## MgZn2O3 [R3], +2.4% biaxial strain in the (0001) plane, other dimensions held
PBE results
calculated lowest direct band-gap energy E$_{dir}$: 1.585 eV
measured: MgZn2O3 (alloy, P63mc): band gap = 3.99 eV (film, optical transmission)

## titanium orthosilicate (TiSiO$_{4}$) [C2], +0.5% equibiaxial strain in (001)
HSEsol results
calculated lowest direct band-gap energy E$_{dir}$: 5.467 eV

## ordered Mg$_{0.5}$Zn$_{0.5}$Al$_{2}$O$_{4}$ [F-43m]
HSEsol results
calculated lowest direct band-gap energy E$_{dir}$: 6.222 eV

## sodium hydride (NaH) [Fm-3m]
HSE06@PBE results
calculated lowest direct band-gap energy E$_{dir}$: 5.817 eV

## ScAlSi$_{2}$O$_{7}$ [C2]
LDA results
calculated lowest direct band-gap energy E$_{dir}$: 4.500 eV

## ScPb2NbO6 [Pmm2], +0.8% uniaxial strain along [010]
HSE03 results
calculated lowest direct band-gap energy E$_{dir}$: 3.292 eV
measured: unstrained ScPb2NbO6 (alloy, Pm-3m): band gap = 3.2 eV (optical absorption edge)

## titanium dioxide (TiO$_{2}$) [P3$_{2}$21]
PBEsol results
calculated lowest direct band-gap energy E$_{dir}$: 3.501 eV
measured: TiO2 (anatase, I41/amd): smallest direct gap = 3.5 eV

## LaCuS$_{2}$ [P2$_{1}$/c], at 4 gigapascals
r²SCAN results
calculated lowest direct band-gap energy E$_{dir}$: 1.503 eV

## NaCl-type potassium iodide
PW91 results
calculated lowest direct band-gap energy E$_{dir}$: 3.866 eV
measured: band gap = 6.3 eV (rocksalt, 80 K, direct, Γ15(3/2)-Γ1 interband threshold, optical absorption)

## tetragonal BiOBr [P4/nmm], +0.8% biaxial strain in the (001) plane
HSE06@PBE results
calculated lowest direct band-gap energy E$_{dir}$: 3.165 eV
measured: unstrained BiOBr (P4/nmm): smallest direct gap = 3.0 eV (293 K, optical absorption)

## SnSSe, isolated sheet
PBE results
calculated lowest direct band-gap energy E$_{dir}$: 1.132 eV

## GeBiSbS$_{4}$, isolated sheet
HSE06 results
calculated lowest direct band-gap energy E$_{dir}$: 0.740 eV